Task: estimate the HSE06@PBE result for SiO$_2$ (space group I4$_1$/amd).
Answer: computed smallest direct gap 8.936 eV
In experiments on SiO2 (P42/mnm), the optical gap is 8.75 eV (single crystal, 290 K, optical absorption threshold).

Q: What does GLLB-SC give for Ca2OS (space group P-4m2)?
A: The computed smallest direct gap is 4.861 eV.

Q: What does PBE0 give for BAl5N6 (space group R32)?
A: The computed smallest direct gap is 5.618 eV.

Task: estimate the HSE06@PBE result for silver gold fluoride (AgAuF$_4$) (space group I4/mcm).
Answer: computed smallest direct gap 3.261 eV

Task: estimate the HSE06@PBE result for cristobalite-type BPO4 (space group I-4).
Answer: computed smallest direct gap 9.406 eV

Task: estimate the PBEsol result for ZrGeSi$_2$O$_8$ (space group C2/m) (+1.6% biaxial strain in the (001) plane).
Answer: computed smallest direct gap 2.901 eV

Task: estimate the LDA result for hexagonal YAlO$_3$.
Answer: computed smallest direct gap 4.100 eV

Task: estimate the PBE result for Zn2SiO4 (space group I-42d) (+3.6% uniaxial strain along [001], other dimensions held).
Answer: computed smallest direct gap 2.688 eV
Experimentally, unstrained Zn2SiO4 (willemite, R-3) has a band gap of 5.4 eV.

Task: estimate the GFN1-xTB (tight binding) result for SiGe (space group P$\bar{6}$m2) (+0.8% uniaxial strain along [11-20]) (remark: doubtful: the gap is so narrow that the bands may be crossed or inverted).
Answer: computed smallest direct gap 0.402 eV

Task: estimate the PBE0@PBE result for NaH$_2$AlCO$_5$ (space group Imma) (+2% uniaxial strain along [001]).
Answer: computed smallest direct gap 8.131 eV

Q: What does PBEsol+D3(BJ) give for matlockite-type BaFI (space group P4/nmm) (+1.6% uniaxial strain along [100], other dimensions held)?
A: The computed smallest direct gap is 3.805 eV.

Q: What does PBE give for BaCaTi2O6 (space group P4/mmm) (-1.6% biaxial strain in the (110) plane)?
A: The computed smallest direct gap is 2.087 eV.

Q: What does PBE+D3(BJ) give for In$_3$GaSe$_2$S$_2$ (space group P3m1) (-3% biaxial strain in the (0001) plane)?
A: The computed smallest direct gap is 1.115 eV.

Q: What does LDA give for copper indium gallium oxide (Cu$_2$InGaO$_4$) (space group C2/m) (+1% uniaxial strain along [001])?
A: The computed smallest direct gap is 0.741 eV.

Q: What does HSE06@PBE give for HfZr3O8 (space group P-4m2) (-1.5% biaxial strain in the (001) plane)?
A: The computed smallest direct gap is 6.264 eV.

Task: estimate the HSE06@PBE result for Hf$_3$Zr$_3$N$_4$O$_6$ (space group Cm).
Answer: computed smallest direct gap 4.519 eV